According to DFT (PBEsol), CuGaS2 (space group R-3m) has a volume of 19.0 Å^3/atom. Experiment gives CuGaS2 (I-42d) a volume of 18.75 Å³/atom (diffraction).
At the DFT-LDA level, zinc-blende beryllium telluride (P = 2 GPa) shows a volume of 20.8 Å^3/atom.